Calculated properties

crystal & symmetry & system & functional & remark & result & expt. \\
\hline
NbTiSi2 & Pmmm & - & SCAN & - & calculated band gap 0.0 eV & - \\
BiPb & P$\bar{6}$m2, No. 187 & - & PBEsol & - & density of states within about 0.2 eV of the Fermi level 0.548 states/eV per atom; mean Fermi velocity 11.51 10⁵ m/s; energy relative to the Cmmm structure -2.27 meV/atom & - \\
PbZrSr$_{2}$O$_{6}$ & P4/m, No. 83 & - & HSE06@PBE & - & calculated band gap 3.0 eV & - \\
zincblende InN & - & - & rSCAN & without LO-TO splitting & top optical phonon 457 cm-1 & InN (F-43m): highest zone-centre phonon 457 cm⁻¹ (film, Raman scattering) \\
Ti$_{2}$BaSrO$_{6}$ & P4/mmm, No. 123 & - & PBEsol & doubtful & hole mass (harmonic mean over directions) 1.161 m_e & - \\
Li2HgSn & F-43m & - & PBEsol & - & density 7.306 g/cm³; mean distance to the nearest neighbour 2.908 Å; lattice constant a 6.716 Å; mean distance from the Hg site to its 8 nearest neighbours 2.908 Å & - \\
TiTa$_{3}$C$_{4}$ & Pmmm, No. 47 & uniaxial strain ∥ [010]: +3% & LDA & - & volume 11 Å³/atom & - \\
SnSi$_{3}$ & P3m1, No. 156 & - & GFN1-xTB (tight binding) & - & volume 24 Å³/atom & - \\
GaScO$_{3}$ & Pm$\bar{3}$m, No. 221 & - & revPBE & without LO-TO splitting & top optical phonon 586 cm-1 & - \\
Al$_{2}$TiLa$_{3}$O$_{9}$ & P4/mmm, No. 123 & - & PBE & doubtful & largest spin moment on one atom 0.535 μB & - \\
Rb$_{4}$PCl & P$\bar{6}$m2, No. 187 & - & TPSS & - & calculated band gap 0.3 eV & - \\
rocksalt SnTe & Fm$\bar{3}$m, No. 225 & - & r²SCAN & - & bulk modulus 44 GPa & bulk modulus 42 GPa (NaCl type, mean cation polyhedral modulus, equals crystal's by symmetry) \\
Sc2InN3 & Immm & -1.2% biaxial strain in the (001) plane & PET-OMAD-S (machine-learned potential) & - & lowest optical phonon at the zone centre (negative if imaginary) 144.5 cm⁻¹ & - \\
Ba2ZrSnO6 & P4/mmm & +1.5% uniaxial strain along [001] & PET-MAD-S 1.6 (machine-learned potential) & - & energy relative to the unstrained cell 2.647 meV/atom; uniaxial stress, positive in tension 3.842 GPa & - \\
CuAgLiS$_{2}$ & C2/m, No. 12 & - & SevenNet-0 (machine-learned potential) & - & energy of formation -0.3 eV/atom & - \\
Sn$_{3}$HfS$_{8}$ & - & two-dimensional crystal, strained +1% along both in-plane axes & LDA & - & ionization energy 6.8 eV & - \\
ZrSiO4 & Pmc21 & - & PBE & - & energy of formation -2.8 eV/atom & ZrSiO4 (phase not stated): formation enthalpy -2033.4 kJ/mol (298 K) \\
Co$_{2}$IrTi & P4/mmm, No. 123 & - & MS2 & - & energy of formation -0.5 eV/atom & - \\
NbHfB$_{4}$ & P6/mmm, No. 191 & - & WC & - & energy of formation -1.0 eV/atom & - \\
FeCo & Pm$\bar{3}$m, No. 221 & - & LDA & - & energy of formation 0.0 eV/atom & - \\
Cd$_{2}$Zr & I4/mmm, No. 139 & - & LDA & - & density of states within about 0.2 eV of the Fermi level 0.632 states/eV per atom; mean Fermi velocity 5.451 10⁵ m/s & - \\
GeTe & - & two-dimensional crystal, strained -1.5% along both in-plane axes & HSE06@PBE & - & calculated smallest direct gap 0.794 eV & - \\
NbTaLi$_{2}$O$_{6}$ & R3, No. 146 & uniaxial strain ∥ [0001]: -3% & PBEsol & - & lattice constant a 5.183 Å; lattice constant c 13.38 Å; density 6.141 g/cm³; mean distance to the nearest neighbour 1.933 Å; shortest distance from Li to its first shell of neighbours 2.034 Å; longest distance from Li to its first shell of neighbours 2.276 Å & - \\
ReCs$_{2}$Cl$_{6}$ & Fm$\bar{3}$m, No. 225 & - & PBEsol & - & volume 30 Å³/atom & volume 29.96 Å³/atom (diffraction) \\
AlB2-type TaB$_{2}$ & P6/mmm, No. 191 & - & SevenNet-0 (machine-learned potential) & - & volume 9 Å³/atom & volume 8.90 Å³/atom (diffraction) \\
LaPb2TaO6 & R-3 & - & HSE06@PBE & - & calculated band gap 4.1 eV & - \\
hcp Cu & P63/mmc & - & PBEsol & without LO-TO splitting & top optical phonon 260 cm-1 & - \\
Ni$_{3}$Pd$_{2}$Pt$_{3}$Si$_{4}$ & Pm, No. 6 & uniaxially strained by +1.5% along [001], zero transverse strain & MACE-MPA-0 (machine-learned potential) & - & energy relative to the unstrained cell 2.456 meV/atom; uniaxial stress, positive in tension 3.823 GPa & - \\
HgCuO$_{2}$ & P3m1, No. 156 & - & PBEsol & - & volume 14 Å³/atom & - \\
Cd$_{7}$HgS$_{6}$Te$_{2}$ & P3m1, No. 156 & biaxial ε$_{∥}$ = +2%, (0001) plane & HSE06 & - & calculated band gap 0.5 eV & - \\
Ni$_{2}$PtMn & Pmmm, No. 47 & uniaxial strain ∥ [001]: +1% & WC & - & density of states within about 0.2 eV of the Fermi level 1.354 states/eV per atom; mean Fermi velocity 2.149 10⁵ m/s; spin polarisation near the Fermi level -6.75 %; largest spin moment on one atom 3.411 μB & - \\
TiTaNbC3 & I4mm & -0.5% uniaxial strain along [110] & PBE & - & density of states within about 0.2 eV of the Fermi level 0.334 states/eV per atom; energy relative to the unstrained cell 0.580 meV/atom; uniaxial stress, positive in tension -3.146 GPa & - \\